Computed values

crystal, symmetry, system, functional, result, measured
Ca2Cl3Br, "P-6m2, No. 187", -, DFT (PBEsol), density ρ 2.151 g/cc; avg. NN distance rNN 2.664 angstrom; lattice parameter along the a axis 4.712 angstrom; c lattice constant 10.70 angstrom; average nearest-neighbor distance at the 5-coordinate Ca site 2.702 angstrom, -
BaPbTi2O6, "P4/mmm, No. 123", -, DFT (PBEsol), density ρ 7.231 g/cc; avg. NN distance rNN 2.130 angstrom; lattice parameter along the a axis 3.951 angstrom; c lattice constant 7.889 angstrom; average nearest-neighbor distance at the 6-coordinate Ti site 1.974 angstrom, -
SrSe2, I4/mmm, -, DFT (r2SCAN), density ρ 4.401 g/cc; avg. NN distance rNN 2.685 angstrom; lattice parameter along the a axis 4.190 angstrom; c lattice constant 10.56 angstrom; mean first-shell distance at the Se site 2.427 angstrom, -
HfSi2C3, "Imm2, No. 44", -, DFT (PBE), density ρ 6.132 g/cc; avg. NN distance rNN 1.838 angstrom; lattice parameter along the a axis 2.854 angstrom; b-axis lattice constant 3.140 angstrom; c lattice constant 16.36 angstrom; average nearest-neighbor distance at the 2-coordinate Hf site 2.138 angstrom, -
InAlNSb, "R3m, No. 160", at p = 4 GPa, DFT (PBEsol), density ρ 5.682 g/cc; avg. NN distance rNN 2.128 angstrom; average nearest-neighbor distance at the 3-coordinate In site 2.257 angstrom, -
MgAl2O4 spinel, Fd-3m, -, DFT (r2SCAN), density ρ 3.586 g/cc; avg. NN distance rNN 1.919 angstrom; lattice parameter along the a axis 8.078 angstrom; average nearest-neighbor distance at the 4-coordinate Mg site 1.938 angstrom, "density 3.55 g/cm³ (spinel), a = 8.083 Å (face-centred cubic)"
YAlN2, "P-6m2, No. 187", -, DFT (PBEsol), density ρ 4.329 g/cc; avg. NN distance rNN 2.151 angstrom; lattice parameter along the a axis 3.725 angstrom; c lattice constant 4.594 angstrom; average nearest-neighbor distance at the 5-coordinate Y site 2.209 angstrom, -
cubic perovskite lead(II) titanate, -, -, DFT (PBE), density ρ 8.082 g/cc; avg. NN distance rNN 2.146 angstrom; lattice parameter along the a axis 3.964 angstrom; average nearest-neighbor distance at the 12-coordinate Pb site 2.803 angstrom, a = 3.97 Å (cubic); PbTiO3 (P4mm): density 7.9 g/cm³ (single crystal)
AlP3N4, "Imm2, No. 44", -, PBE+D3(BJ), density ρ 2.917 g/cc; avg. NN distance rNN 1.705 angstrom; lattice parameter along the a axis 3.255 angstrom; b-axis lattice constant 13.21 angstrom; c lattice constant 4.659 angstrom; average nearest-neighbor distance at the 3-coordinate P site 1.785 angstrom, -
trinickel aluminide, "P63/mmc, No. 194", -, DFT (PBEsol), density ρ 7.723 g/cc; avg. NN distance rNN 2.472 angstrom; lattice parameter along the a axis 5.005 angstrom; c lattice constant 4.025 angstrom; average nearest-neighbor distance at the 12-coordinate Al site 2.496 angstrom, Ni3Al (Pm-3m): density 7.293 g/cm³ (X-ray)
InTe, P-6m2, -, PBE+D3(BJ), density ρ 5.721 g/cc; avg. NN distance rNN 2.825 angstrom; lattice parameter along the a axis 4.322 angstrom; c lattice constant 17.40 angstrom; average nearest-neighbor distance at the 3-coordinate Te site 2.861 angstrom, InTe (I4/mcm): density 6.29 g/cm³ (298 K)
CsMnP, "P4/nmm, No. 129", ferromagnetic (110) sheets with alternating magnetization, DFT (PBEsol), density ρ 3.934 g/cc; avg. NN distance rNN 2.663 angstrom, -
MnNiF4, Cmmm, -, DFT (PBEsol), density ρ 4.462 g/cc; avg. NN distance rNN 2.017 angstrom; lattice parameter along the a axis 6.672 angstrom; b-axis lattice constant 6.722 angstrom; c lattice constant 3.147 angstrom; average nearest-neighbor distance at the 6-coordinate Ni site 2.021 angstrom, -
TaSi5C6, "P3m1, No. 156", -, DFT (PBEsol), density ρ 4.971 g/cc; avg. NN distance rNN 1.908 angstrom; lattice parameter along the a axis 3.115 angstrom; c lattice constant 15.64 angstrom; average nearest-neighbor distance at the 4-coordinate Ta site 2.061 angstrom, -
CoNiPCl, P3m1, -, DFT (PBE), density ρ 4.819 g/cc; avg. NN distance rNN 2.215 angstrom; lattice parameter along the a axis 3.200 angstrom; c lattice constant 7.153 angstrom; average nearest-neighbor distance at the 4-coordinate Cl site 2.346 angstrom, -
Hg2PBr, R3m, -, PBE+D3(BJ), density ρ 7.132 g/cc; avg. NN distance rNN 2.578 angstrom; lattice parameter along the a axis 4.333 angstrom; c lattice constant 22.00 angstrom; average nearest-neighbor distance at the 4-coordinate Br site 2.987 angstrom, -
TaSi6C7, "R3m, No. 160", -, DFT (PBEsol), density ρ 4.728 g/cc; avg. NN distance rNN 1.905 angstrom; lattice parameter along the a axis 3.112 angstrom; c lattice constant 54.46 angstrom; average nearest-neighbor distance at the 4-coordinate Ta site 2.062 angstrom, -
ZrV3Si4, "Pmm2, No. 25", -, DFT (PBE), density ρ 5.144 g/cc; avg. NN distance rNN 2.532 angstrom; lattice parameter along the a axis 3.441 angstrom; b-axis lattice constant 7.567 angstrom; c lattice constant 4.418 angstrom; mean first-shell distance at the V site 2.714 angstrom, -
Mg3ZnO4, R-3m, -, DFT (PBEsol), density ρ 4.447 g/cc; avg. NN distance rNN 2.107 angstrom; lattice parameter along the a axis 2.992 angstrom; c lattice constant 29.23 angstrom; min. NN distance for Zn 2.134 angstrom, -
La2PtO4, "I4/mmm, No. 139", -, DFT (PBEsol), density ρ 8.613 g/cc; avg. NN distance rNN 2.076 angstrom; lattice parameter along the a axis 3.900 angstrom; c lattice constant 13.61 angstrom; average nearest-neighbor distance at the 4-coordinate Pt site 1.950 angstrom, -
InSc2N3, "P-3m1, No. 164", -, DFT (PBEsol), density ρ 5.860 g/cc; avg. NN distance rNN 2.250 angstrom; lattice parameter along the a axis 3.222 angstrom; c lattice constant 7.779 angstrom; average nearest-neighbor distance at the 6-coordinate In site 2.310 angstrom, -
WVO4, "Cmmm, No. 65", -, DFT (PBE), density ρ 7.598 g/cc; avg. NN distance rNN 1.968 angstrom; lattice parameter along the a axis 6.646 angstrom; b-axis lattice constant 6.855 angstrom; c lattice constant 2.866 angstrom; average nearest-neighbor distance at the 6-coordinate V site 1.998 angstrom, -
SnHgSe2, "P-6m2, No. 187", -, r2SCAN+rVV10, density ρ 5.700 g/cc; avg. NN distance rNN 2.668 angstrom; lattice parameter along the a axis 4.223 angstrom; average nearest-neighbor distance at the 3-coordinate Hg site 2.540 angstrom, -
TiPt2IrSi4, Pm, -, DFT (PBE), density ρ 10.08 g/cc; avg. NN distance rNN 2.458 angstrom; lattice parameter along the a axis 5.512 angstrom; b-axis lattice constant 3.549 angstrom; c lattice constant 6.251 angstrom; β (conventional cell) 90.11 °, -
CuVSeTe, Pmm2, -, rev-vdW-DF2, density ρ 6.003 g/cc; avg. NN distance rNN 2.468 angstrom; lattice parameter along the a axis 3.804 angstrom; b-axis lattice constant 3.924 angstrom; c lattice constant 5.949 angstrom; average nearest-neighbor distance at the 8-coordinate V site 2.631 angstrom, -
gamma-trigermanium tetranitride, "Fd-3m, No. 227", -, DFT (PBE), density ρ 6.331 g/cc; avg. NN distance rNN 1.945 angstrom; lattice parameter along the a axis 8.314 angstrom; min. NN distance for Ge 1.919 angstrom, "density 6.57 g/cm³ (γ, spinel), a = 8.213 Å (powder, X-ray diffraction)"
K3AgCr2O8, "P-3m1, No. 164", -, DFT (PBE), density ρ 3.239 g/cc; avg. NN distance rNN 1.944 angstrom; lattice parameter along the a axis 5.942 angstrom; c lattice constant 7.665 angstrom; average nearest-neighbor distance at the 6-coordinate Ag site 2.415 angstrom, -
CoTi2Al, "R3m, No. 160", -, DFT (PBE), density ρ 4.999 g/cc; avg. NN distance rNN 2.581 angstrom; lattice parameter along the a axis 2.878 angstrom; c lattice constant 25.23 angstrom; average nearest-neighbor distance at the 12-coordinate Ti site 2.819 angstrom, -
ZnSnO2, "Imma, No. 74", -, PBE+D3(BJ), density ρ 5.337 g/cc; avg. NN distance rNN 2.076 angstrom; lattice parameter along the a axis 5.509 angstrom; b-axis lattice constant 5.585 angstrom; c lattice constant 8.741 angstrom; average nearest-neighbor distance at the 4-coordinate Zn site 2.022 angstrom, -
TlAlH4, "P4/mmm, No. 123", -, DFT (PBE), density ρ 5.267 g/cc; avg. NN distance rNN 1.912 angstrom; lattice parameter along the a axis 3.512 angstrom; c lattice constant 6.017 angstrom; min. NN distance for Tl 2.797 angstrom, -
corundum-type dititanium trioxide, -, -, DFT (PBEsol), density ρ 4.702 g/cc; avg. NN distance rNN 1.997 angstrom; lattice parameter along the a axis 5.036 angstrom; c lattice constant 13.87 angstrom; average nearest-neighbor distance at the 6-coordinate Ti site 2.025 angstrom, "density 4.6 g/cm³ (trigonal), a = 5.149, c = 13.642 Å (corundum, 298 K)"
CdCuO2, "P4/mmm, No. 123", -, DFT (PBE), density ρ 7.195 g/cc; avg. NN distance rNN 2.084 angstrom; lattice parameter along the a axis 3.885 angstrom; c lattice constant 3.180 angstrom; average nearest-neighbor distance at the 8-coordinate Cd site 2.510 angstrom, -